Computed values

Rb$_2$SnCd$_2$Te$_4$ [No. 12], on the lattice of Rb2SnZn2Te4; PET-OMAD-S (machine-learned potential) (remark: without LO-TO splitting); ω$_{max}$(Γ) 169 cm^-1
KGeO$_3$ [No. 99]; r2SCAN-L; density of states within about 0.2 eV of the Fermi energy 1.103 states/eV per atom
Sr$_2$Sc$_2$Si$_2$PN$_5$ [No. 1]; MACE-MPA-0+D3(BJ) (machine-learned potential); G$_{VRH}$ 45.14 GPa; Young's modulus (Voigt–Reuss–Hill average) 116.3 GPa; Hill-averaged Poisson ratio 0.289; longitudinal wave speed c$_L$ in a polycrystal 6.215 km s⁻¹; transverse elastic wave velocity in the polycrystal 3.387 km s⁻¹; elastic-constant Debye temperature T$_D$ 457.6 K
AuAlS$_2$ [No. 166]; AK13; one-third of the trace of the high-frequency dielectric tensor 6.155; n$_{avg}$ (long-wavelength limit, mean over directions) 2.481; signed birefringence (n$_ε$ − n$_ω$) 0.453
La2PtNiB2N2 [P-4m2]; SevenNet-0 (machine-learned potential); bulk elastic modulus 164 GPa
Ti$_2$Co$_3$Al [No. 123]; MS-PBEl; density of states within about 0.2 eV of the Fermi energy 0.379 states/eV per atom; spin polarization near E$_F$ 76.71 %; maximum atom-resolved spin moment 1.256 μB
SrRu$_2$Ge$_2$ [No. 139]; BLYP; average volume per atom 21.0 Å3/atom
PtN$_2$O$_2$ [No. 166], +1.5% biaxial strain in the (0001) plane; LAK; computed energy gap 1.88 eV
Sr4N2ClI [R-3m]; WC; computed E$_g$ (direct) 1.871 eV
Mg3Mn2HgS6 [P3m1]; PET-OMat-S (machine-learned potential) (remark: not the ground state); elastic stiffness constant C$_{44}$ 16.24 GPa; Hill-averaged Poisson ratio 0.358; longitudinal wave speed c$_L$ in a polycrystal 4.816 km s⁻¹; transverse elastic wave velocity in the polycrystal 2.264 km s⁻¹; elastic-constant Debye temperature T$_D$ 265.2 K
BaZnGe [No. 194]; HSE06 hybrid DFT; density of states within about 0.2 eV of the Fermi energy 0.120 states/eV per atom
TiZr$_3$ [No. 221]; MACE-MPA-0 (machine-learned potential); ΔH$_f$ 0.07 eV/atom
InGaAl3Sb5 [Imm2, No. 44]; DFT (PBEsol); longitudinal wave speed c$_L$ in a polycrystal 4.262 km s⁻¹; transverse elastic wave velocity in the polycrystal 2.382 km s⁻¹; elastic-constant Debye temperature T$_D$ 253.5 K
zinc orthotitanate [No. 55]; DFT (PBEsol); average volume per atom 10.6 Å3/atom; vs experiment: Zn2TiO4 (P4322): volume = 10.81 Å³/atom (diffraction)
InAl2GaAsSb3 [Pm]; PET-MAD-S 1.6 (machine-learned potential); ΔH$_f$ -0.29 eV/atom
NiAgCu$_2$ [No. 119]; DFT (PBEsol); bulk elastic modulus 166 GPa